Calculated properties

Formula  Space group  Case  expt.  Method  Remark  Result
orthorhombic GeNi5  #67  (1 1 0) surface, d_slab = 8.1 Å  -  DFT (PBEsol)  -  net moment 0.19 μB/atom
trigonal IrScY  #157  Hf dopant on an Y site, substituted fraction x = 1/9  -  hybrid DFT (HSE06)  -  density of states within about 0.4 eV of the Fermi level 0.765 states/eV per atom
orthorhombic Ag3PSe4  #31  Al dopant on an Ag site (site 2 of 2), substituted fraction x = 1/12  -  WC  doubtful: it includes the strain energy of another functional's geometry  substitution energy -0.74 eV
monoclinic Pb4SSe3  #12  -  -  PET-MAD-S 1.6 (machine-learned potential)  -  bulk modulus 50 GPa
tetragonal Al2CuSc3  #123  (1 0 1) surface, d_slab = 15.3 Å  -  SevenNet-0 (machine-learned potential)  -  surface energy 1.46 J/m2
monoclinic AsIn6P2Sb3  #6  neutral Sb on the In site (site 1 of 6), 24-site supercell  -  DFT (r2SCAN)  -  mean outward shift of the defect site's first shell of neighbours 0.080 Å; largest shift of a host atom 0.180 Å
monoclinic AuCaScSe3  #11  Ag dopant on a Ca site, substituted fraction x = 1/4  -  hybrid DFT (HSE06)  -  substitution energy 4.14 eV
cubic AsCu3S4  #215  Nb dopant on a Cu site, substituted fraction x = 1/12  -  hybrid DFT (HSE06)  doubtful: it includes the strain energy of another functional's geometry  substitution energy -0.94 eV
tetragonal Ba2MgSr  #123  Pb dopant on a Mg site, substituted fraction x = 1/8  -  SevenNet-l3i5 (machine-learned potential)  -  substitution energy -1.24 eV
RaO  Fm-3m  (110) surface, 22.1 Å film  -  DFT (r2SCAN)  -  electron affinity 0.94 eV
AsHgP  -  (11-20)-oriented film, slab thickness of about 9 Å, indexed in the ordered cell, P atoms nearest the surface replaced with Bi  -  DFT (PBEsol)  -  mean distance to the nearest neighbour 2.575 Å; height between the outermost atoms 7.802 Å; distance from a replaced site to the nearest atom of the rest of the film 2.725 Å
trigonal F6NaSrV  #149  -  -  DFT (PBEsol)  -  largest spin moment on one atom 1.609 μB
cubic FeMgPtRh  #216  (1 1 0) surface, d_slab = 4.3 Å  -  DFT (PBEsol)  -  density of states within about 0.2 eV of the Fermi level 0.859 states/eV per atom; spin polarisation near the Fermi level -41.13 %; largest spin moment on one atom 3.145 μB
tetragonal AsMgNaO4  #82  Ge dopant on an As site, substituted fraction x = 1/5  -  DFT (PBEsol)  -  substitution energy 1.69 eV
Hf3Zr2S9Te  -  Bi substituting for S (site 3 of 9) in a sheet, 1 in 18  -  optB88-vdW  -  calculated gap between filled and empty levels 0.000 eV
HgZn3Te4  R3m  Br substituting for Te (site 4 of 4), 1 in 16  -  DFT (PBEsol)  -  substitution energy 0.57 eV
triclinic Pb8S4Se3Te  #2  neutral Se vacancy (site 2 of 2), 32 atoms per supercell, pure elements as reference  -  r2SCAN+rVV10  -  defect formation energy 2.68 eV
rhombohedral Al3Pd4Ti  #166  Sn dopant on an Al site (site 1 of 2), substituted fraction x = 1/12  -  mBEEF  -  density of states within about 0.4 eV of the Fermi level 0.471 states/eV per atom
tetragonal CeKSe4  #125  -  -  PBEsol+SOC  doubtful: the run may have ended in a false, metastable or unconverged electronic or spin state  largest spin moment on one atom 0.679 μB; largest orbital moment on one atom, in size 0.669 μB
orthorhombic Ge2Ni5  #66  neutral Ni on the Ge site, 28-site supercell  -  vdW-DF2  -  density of states within about 0.4 eV of the Fermi level 0.914 states/eV per atom
Ti3AlC2  P63/mmc  -  -  HISS  -  density of states within about 0.4 eV of the Fermi level 0.224 states/eV per atom
trigonal CdHg2Te3  #156  neutral Cd vacancy (site 1 of 2), 36-site supercell  -  DFT (r2SCAN)  -  calculated gap between filled and empty levels 0.000 eV
rhombohedral Ba2BiNbO6  #146  neutral Nb on the Ba site (site 1 of 2), 30-site supercell  Ba2BiNbO6 (double perovskite, R-3): band gap 2.8 eV (film, 300 K, UV-vis-NIR absorption)  DFT (r2SCAN)  doubtful: the cells may differ in a second way, such as a distortion that only some of them made, so their differences needn't come from the stated change  calculated widest gap near the Fermi level 1.308 eV
ZrTi4Se10  P-3m1  neutral Se vacancy (site 2 of 5), 45-atom cell, from the pure elements  -  rVV10  -  defect formation energy 2.00 eV